{"compound": "Ge8Se7Te", "space_group": "C2/m", "method": "PET-OMAD-S (machine-learned potential)", "G_VRH [GPa]": 32.03, "Young's modulus (Voigt–Reuss–Hill average) [GPa]": 81.80, "VRH Poisson's ratio": 0.277, "polycrystalline longitudinal sound velocity [km/s]": 4.177, "polycrystalline transverse sound velocity [km/s]": 2.320, "elastic-constant Debye temperature TD [K]": 274.6}
{"compound": "InMn2NaTe4", "space_group": "I-42m", "method": "optB88-vdW", "theoretical E_gap [eV]": 1.05}
{"compound": "HfO8Si2Zr", "space_group": "I-4m2", "method": "PBEsol", "lattice parameter a [Å]": 6.599, "c [Å]": 5.971, "ρ [g/cc]": 5.796, "mean nearest-neighbour (NN) spacing [Å]": 1.712}
{"compound": "SrGa2Al2", "space_group": "C2/m", "method": "rVV10", "DOS within ~0.2 eV of EF [states/eV per atom]": 0.245}
{"compound": "sphalerite-type cadmium selenide", "lab value": "band gap = 1.7 eV (zincblende, 300 K)", "method": "GW (G0W0@PBE)", "theoretical minimum direct band gap [eV]": 1.316}
{"compound": "Al2Ir", "space_group": "Fm-3m", "method": "r2SCAN", "V/N [Å³ per atom]": 16.7}
{"compound": "C3GePb4", "space_group": "P63mc", "method": "rev-vdW-DF2", "formation energy from the elements [eV/atom]": 1.25}
{"compound": "wurtzite MgO", "space_group": "P63mc", "system": "+0.75% biaxial strain in the (0001) plane", "lab value": "unstrained MgO (Fm-3m): static permittivity = 9.65 (298 K, dielectric measurement)", "method": "PBE", "low-frequency dielectric constant": 6.2}